Computed values

mBJ gives C2Cl4N3P [Cmcm] (-0.5% biaxial strain in the (001) plane) a hole mass (harmonic mean over directions) of 2.277 m_e. PBEsol+SOC gives CrPt6Pb [P4/mmm] a net magnetic moment of 0.35 μB per atom. PET-OMat-S (machine-learned potential) gives FeMn2Te4 [C2/m] a formation energy of -0.13 eV per atom. LDA predicts that Co2NiRuSi2 [P3m1] has a density of states within about 0.2 eV of the Fermi level of 0.838 states/eV per atom, a spin polarisation near the Fermi level of -8.24 %, a shear modulus (Hill average) of 60.08 GPa, a Young's modulus (Hill average) of 167.6 GPa, an elastic constant C11 of 393.4 GPa and an elastic constant C12 of 263.9 GPa. PBEsol predicts that Al4As3P [Amm2] (remark: doubtful) has a mean electronic relative permittivity of 9.220 and a long-wavelength refractive index (mean over directions) of 3.037. AM05 gives Ni12Si7Zr2 [P-3] (-3.6% biaxial strain in the (11-20) plane) a density of states within about 0.4 eV of the Fermi level of 0.497 states/eV per atom. PBEsol predicts that AuCoIn6NiPd [Pm] (+1.5% biaxial strain in the (001) plane) (remark: doubtful) has an energy relative to the unstrained cell of 4.445 meV/atom. PBEsol gives AsGaIn4P4 [I-4m2] an elastic Debye temperature of 298.4 K and a hole mass (harmonic mean over directions) of 0.092 m_e. PBEsol gives Pu [I4/mmm] a density of states within about 0.4 eV of the Fermi level of 3.028 states/eV per atom, a shear modulus (Hill average) of 29.09 GPa, a Young's modulus (Hill average) of 74.78 GPa, a largest spin moment on one atom of 4.326 μB, a Poisson's ratio (Hill average) of 0.286 and a longitudinal speed of sound in a polycrystal of 2.140 km/s. Experiment gives Pu (P21/m) a shear modulus of 58.91 GPa (polycrystal, 18.36 K, resonant ultrasound spectroscopy) and a Young's modulus of 139 GPa (polycrystal, 18.36 K, resonant ultrasound spectroscopy). Experiment gives Pu (alpha, P21/m) a longitudinal speed of sound of 2.255 km/s (298 K). Experiment gives Pu (α, P21/m) a Poisson's ratio of 0.18 (99.88% purity). SOGGA gives Gd2S2Te [P-3m1] a net magnetic moment of 2.80 μB per atom. PBEsol gives Zn2Ga2N2SO [Pm] a volume of 13.3 Å³ per atom. r2SCAN+rVV10+SOC predicts that Hg2MgTe4Zn [P-4m2] has a hole mass (harmonic mean over directions) of 0.110 m_e.